LiGaAsCl (I212121, No. 24), (010) biaxial strain, ε = -1%
functional: PBE
average volume per atom: 23.3 Å3/atom

CaF2 (calcium difluoride) (P4/mmm, No. 123)
functional: PBEsol
average volume per atom: 13.4 Å3/atom
measured: CaF2 (Fm-3m): volume = 13.59 Å³/atom (diffraction)

cubic SrVO3, (111) biaxial strain, ε = +0.5%
functional: SevenNet-0 (machine-learned potential)
average volume per atom: 12.0 Å3/atom
measured: unstrained SrVO3 (Pm-3m): volume = 11.33 Å³/atom (diffraction)

K2Co3PdO6 (C2/m, No. 12)
functional: PBE+U
average volume per atom: 16.6 Å3/atom

Cu2CdHfO4 (C2/m, No. 12), (001) biaxial strain, ε = +3%
functional: MACE-MPA-0 (machine-learned potential)
average volume per atom: 15.1 Å3/atom

TiSiO4 (titanium orthosilicate) (P2, No. 3), uniaxially strained by -2.4% along [010]
functional: PBEsol
average volume per atom: 16.2 Å3/atom

HfZr3WC5 (R3m), +3% uniaxial strain along [11-20]
functional: PET-OMAD-S (machine-learned potential)
average volume per atom: 12.2 Å3/atom

Ni6As2P (P-6, No. 174)
functional: SevenNet-l3i5 (machine-learned potential)
average volume per atom: 12.2 Å3/atom

TiCr2Ta3C6 (P3, No. 143)
functional: SevenNet-0 (machine-learned potential)
average volume per atom: 11.0 Å3/atom

NbN (niobium(III) nitride) (I41md, No. 109)
functional: LDA
average volume per atom: 10.4 Å3/atom
measured: NbN (Fm-3m): volume = 10.47 Å³/atom (diffraction)

SrCu2Sb2 (P-4m2, No. 115)
functional: PBE
average volume per atom: 25.1 Å3/atom

ordered In1.5Al0.5O3 (R3, No. 146), (0001) biaxial strain, ε = -1.6%
functional: SevenNet-l3i5 (machine-learned potential)
average volume per atom: 11.7 Å3/atom

Heusler NbRu2Al
functional: MACE-MPA-0 (machine-learned potential)
average volume per atom: 14.9 Å3/atom
measured: volume = 14.43 Å³/atom (diffraction)

Co4NiAl5 (P4/m, No. 83), (001) biaxial strain, ε = -2.4%
functional: SevenNet-0 (machine-learned potential)
average volume per atom: 11.5 Å3/atom

Hf4N3 (I4/mmm, No. 139), uniaxially strained by +1.5% along [001]
functional: PBEsol
average volume per atom: 13.1 Å3/atom

PrMnPb (Pnma)
functional: PBE
average volume per atom: 25.7 Å3/atom